DFT results

Q: What does PET-OMat-S (machine-learned potential) give for CaAuHg3 (I4mm)?
A: The lowest optical-branch frequency at the BZ center (negative for an imaginary mode) is 20.31 1/cm.

Task: estimate the rev-vdW-DF2 result for GeBi2STe3 (R3m).
Answer: hole conductivity effective mass (directional harmonic mean) 0.144 m0

Q: What does PET-OMAD-S (machine-learned potential) give for NbAuAl (I4mm)?
A: The elastic stiffness coefficient c44 is 96.46 GPa, the ν_VRH is 0.348, the longitudinal sound velocity v_l (polycrystalline) is 4.593 km s⁻¹, the isotropic aggregate V_S is 2.218 km s⁻¹ and the elastic-constant Debye temperature T_D is 292.8 K.

Task: estimate the r2SCAN+rVV10 result for L12-ordered Fe3Pt (-1.2% (110) biaxial strain).
Answer: volume 13 Å3/atom
When unstrained Fe3Pt (Pm-3m) is measured, the volume is 14.49 Å³/atom (diffraction).

Q: What does PET-OMAD-S (machine-learned potential) give for VWGe2Si2 (P4mm)?
A: The volume is 14 Å3/atom.

Q: What does PBEsol give for scheelite scandium orthovanadate (-0.75% (001) biaxial strain)?
A: The volume is 10 Å3/atom.
Measurements on unstrained ScVO4 (I41/amd) find a volume of 11.72 Å³/atom (diffraction).

Q: What does BEEF-vdW give for ZnSi (R-3m)?
A: The ρ_0λ along c is 6.744 10⁻¹⁶ Ω m².

Task: estimate the HSE06 result for Pd2Se2IBr3 (Pm) (on the lattice of Pd2Te2IBr3).
Answer: computed E_gap 0.6 eV

Task: estimate the vdW-DF result for LaIr2In2 (I4/mmm).
Answer: density of states within about 0.2 eV of the Fermi energy 0.548 states/eV per atom

Q: What does SevenNet-0 (machine-learned potential) give for Cs4H3F (I4/mmm)?
A: The formation enthalpy is -0.8 eV atom⁻¹.

Q: What does PBEsol give for Sr2AsCl (R-3m) (remark: doubtful)?
A: The average high-frequency dielectric constant is 6.040 and the polarization-averaged long-wavelength refractive index is 2.458.

Q: What does r2SCAN give for LaZnAl3 (I-4m2) (lattice fixed to that of LaZnGa3)?
A: The ρ_0λ along c is 32.28 10⁻¹⁶ Ω m².